Computed values

When Cu6Ni2Al3GeS12 [I-4] is calculated with r2SCAN, the largest atomic moment is 1.28 μB, the magnetisation is 0.00 T, the size of the spin polarisation at Fermi level is 0.00 % and the lead of parallel spins over the best other order is -30 meV per magnetic atom.
We ran r²SCAN+rVV10 on Be₂CN₂O [P4̄m2] and found that its volume is 8 Å³/atom.
When GeTaWS7 [P2/m] is calculated with PET-MAD, harmonic, on a structure that the potential relaxed and DFT didn't, the lowest optical phonon at Γ (negative if imaginary) by a learned potential is 2 cm⁻¹, the highest phonon at Γ without the LO shift by a learned potential is 459 cm⁻¹, the lowest phonon among the waves that double the cell (negative if imaginary) by a learned potential is 1 cm⁻¹, the most imaginary phonon (negative, or 0 if there is none) by a learned potential is 0 cm⁻¹, the top of the phonon spectrum by a learned potential is 461 cm⁻¹ and the mean phonon frequency by a learned potential is 245 cm⁻¹.
When B₂CoFe₄Si [I4/mcm] is calculated with r2SCAN, the net magnetic moment is 1.3 μB/atom. Measurements on B2CoFe4Si (alloy, tetragonal Cr5B3 type, I4/mcm) find a saturation moment per atom of 0.905 μB (5 K, SQUID magnetometry).
We ran r²SCAN+U on MnIrO4 [Cmmm] and found that its density is 8.42 g/cm³ and its states at Fermi level is 0.209 per eV per atom.
When Te₄VZr [P1̄] is calculated with r²SCAN+rVV10, the volume is 29 Å³/atom.
When Cr2CoP3 [Pnma] is calculated with r2SCAN, the shear modulus is 101 GPa and the Young's modulus is 209 GPa.
When CuMoO₄ [Cmcm] is calculated with r2SCAN, the bulk modulus is 75 GPa. Measurements on CuMoO4 (α, P-1) find a bulk modulus of 67 GPa (powder, second-order Birch-Murnaghan fit, B0' fixed at 4, high-pressure XRD).
When Zn2Al2O5 [P3] is calculated with the learned potential PET-MAD, at its own relaxed structure and not DFT's, the volume in a learned potential, at its own relaxed structure is 10.35 Å³ per atom, the formation energy in a learned potential, at its own relaxed structures is -2.537 eV per atom and the energy above rivals in a learned potential, at its own relaxed structures is 91 meV per atom.
We ran r²SCAN+rVV10 on NbRuS₄ [P1] (remark: the magnetic order is undecided) and found that its net magnetic moment is 0.0 μB/atom.
When PdS₃Si [C2/m] is calculated with HSE06, the calculated band gap is 2.3 eV.
When VZnC [C2/m] is calculated with r2SCAN (remark: the magnetic order is undecided), the largest atomic moment is 0.14 μB, the magnetisation is 0.00 T, the size of the spin polarisation at Fermi level is 0.00 % and the lead of parallel spins over the best other order is 0.0 meV per magnetic atom.
We ran r2SCAN on ScAlSiO5 [Pbca] and found that its formation energy is -3.3 eV/atom.
We ran HSE06 on MgS₄Sc₂ [Cmc2₁] and found that its calculated least direct gap is 2.38 eV. Experiment gives MgS4Sc2 (Fd-3m) a band gap of 3.0 eV (powder, 300 K, optical).
We ran r2SCAN on La₄N₇NiZr₂ [Immm] and found that its bulk modulus is 121 GPa.
When Rb4SiCl3 [I-43m] is calculated with HSE06, the calculated least direct gap is 2.60 eV.